orthorhombic CoLa2O4 was studied in r2SCAN+U, where its volume equals 13.9 Å³/atom. As measured, CoLa2O4 (Cmce) has a volume of 13.50 Å³/atom (diffraction).
Ni3Nb2Si Laves phase was studied in DFT (PBE), where its formation energy equals -0.47 eV/atom.
Within DFT (r2SCAN), tetragonal BaS3 in #113 is found to have a computed band gap of 1.77 eV. Experimentally, BaS3 (P-421m) has a band gap of 2.51 eV (nanostructure, diffuse reflectance).
rhombohedral CaTlI3 in #161 was studied in HSEsol, where its computed band gap equals 4.37 eV.